First-principles data

Within PBE, Mg2GeTiO6 in No. 9 (on the lattice of Mg2GeSiO6) is found to have a calculated band gap of 3.7 eV. SrZrN2 in No. 166 was studied in LDA, where its cell volume per atom equals 14 Å3/atom. FePtNi in No. 156 (+1% biaxial strain in the (0001) plane) was studied in LDA, where its density of states within about 0.2 eV of the Fermi energy equals 0.939 states/eV per atom, its average band velocity magnitude at EF equals 3.751 10⁵ m/s, its spin polarisation near the Fermi level equals -54.05 % and its maximum spin magnetic moment on a single atom equals 2.704 Bohr magnetons. WTi2CrN4 in No. 164 (on the lattice of WMo2CrN4) was studied in PBE, where its spin polarisation near the Fermi level equals -25.51 % and its maximum spin magnetic moment on a single atom equals 1.714 Bohr magnetons. Within r2SCAN+rVV10, Co2Pd in No. 63 (no spin) (remark: doubtful: it includes the strain energy of another functional's geometry) is found to have a ΔE vs. the FM-initialized calculation of 690.5 meV per Co atom. Fe7Co in No. 229 (+2.4% biaxial strain in the (001) plane, other dimensions held) was studied in PBEsol, where its density of states within about 0.2 eV of the Fermi energy equals 0.776 states/eV per atom, its spin polarisation near the Fermi level equals 27.16 %, its maximum spin magnetic moment on a single atom equals 2.428 Bohr magnetons and its half-trace of the in-plane stress tensor (compression negative) equals 10.25 GPa. VTi2ZrN4 in No. 10 (-2% biaxial strain in the (010) plane) was studied in PET-OMat-S (machine-learned potential), where its cell volume per atom equals 10 Å3/atom. cubic NbN (at 9 GPa) was studied in MS2, where its density of states at the Fermi energy equals 0.463 states/eV per atom, its average band velocity magnitude at EF equals 8.469 10⁵ m/s, its isotropic shear modulus μ (Hill approximation) equals 140.0 GPa, its Young's modulus (Voigt–Reuss–Hill average) equals 372.5 GPa, its stiffness matrix element C11 equals 778.2 GPa and its stiffness matrix element C12 equals 158.6 GPa. Experimentally, NbN (Fm-3m) at ambient pressure has a shear modulus of 165 GPa (Voigt average of elastic constants measured by neutron scattering), a Young's modulus of 400 GPa (sound velocity), a C11 of 608 GPa (295 K, neutron scattering) and a C12 of 134 GPa (295 K, neutron scattering). Within vdW-DF-cx, Ge6C5 in No. 12 is found to have a density of states within about 0.4 eV of the Fermi energy of 0.256 states/eV per atom. Within PET-MAD-S 1.6+D3(BJ) (machine-learned potential), ordered Zr0.25Ti0.75O2 in No. 8 (+2% uniaxial strain along [100]) is found to have a cell volume per atom of 12 Å3/atom. CaCl2 in No. 225 was studied in PBEsol, where its cell volume per atom equals 24 Å3/atom. As measured, CaCl2 (Pnnm) has a volume of 28.09 Å³/atom (diffraction). AlBN2 in No. 160 was studied in PBEsol (remark: without LO-TO splitting), where its ω_max(Γ) equals 1022 cm-1. Within RPBE, Sn2HfTiO6 in No. 123 is found to have a cell volume per atom of 14 Å3/atom. WMo3S8 in Imm2 was studied in PET-OMAD-S (machine-learned potential) (remark: doubtful: it includes the strain energy of another functional's geometry), where its E_f equals -1.0 eV per atom. NaMgHBr2 in No. 47 (at 2 GPa) was studied in PBEsol, where its calculated lowest direct bandgap equals 3.978 eV. zinc-blende HfC in No. 216 (+2.4% uniaxial strain along [111], other dimensions held) was studied in rev-vdW-DF2 (remark: without LO-TO splitting), where its ω_max(Γ) equals 538 cm-1.